DFT results

PBEsol gives ordered Au2Ge1.5Si1.5 [P-6m2] a V/N of 19.1 Å³/atom.

LDA gives Hf4SO7 [P1] (+2% uniaxial strain along [010], other dimensions held) (remark: doubtful) a hole conductivity effective mass (directional harmonic mean) of 1.579 mₑ.

PBE gives titanium orthosilicate [Cmmm] (+1.6% biaxial strain in (001), no Poisson relaxation) a calculated band gap of 1.10 eV.

B3LYP gives trigonal tellurium [P3221] (ε_[1-100] = +1%, uniaxial) a calculated minimum direct energy gap of 0.679 eV. In the lab, unstrained Te (P3221) shows a band gap of 0.33 eV.

PBE predicts that Mn2CoNi [Pmmm] ((010)-plane biaxial strain: -1.2%) has a longest Co–neighbour distance in the first coordination sphere of 2.500 Å and a (010) out-of-plane strain of 1.033 %.

MACE-MPA-0 (machine-learned potential) predicts that Cu2ZnSnSe4 [I-42m] (-0.8% biaxial strain in the (110) plane) has a strain energy of 0.920 meV per atom and a mean in-plane stress σ∥ (positive = tensile) of -0.775 GPa.

PBE+D3 gives InGaAlP3 [Imm2] (remark: doubtful: it includes the strain energy of another functional's geometry) a ΔEf of -0.43 eV atom⁻¹.

LAK gives Hf2MoN3 [P-3m1] ((0001)-plane biaxial strain: +1.2%) an electronic density of states near the Fermi level (within about 0.2 eV) of 0.454 states/eV per atom.

PBEsol gives diamond (carbon) ((001)-plane biaxial strain: -1.5%) a V/N of 5.5 Å³/atom. As measured, unstrained C (Fd-3m) has a volume of 5.67 Å³/atom (323 K, diffraction).

SevenNet-l3i5 (machine-learned potential) predicts that Na2ZnTaO4 [P-6m2] has a minimum optical phonon frequency ω_min at the Γ point (imaginary modes negative) of 36.66 1/cm.

r2SCAN predicts that AuGaSe2 [P-3m1] has a V/N of 20.4 Å³/atom.

PET-OMAD-S (machine-learned potential) predicts that Cd2HgSe3 [P3m1] has a ΔEf of -0.44 eV atom⁻¹.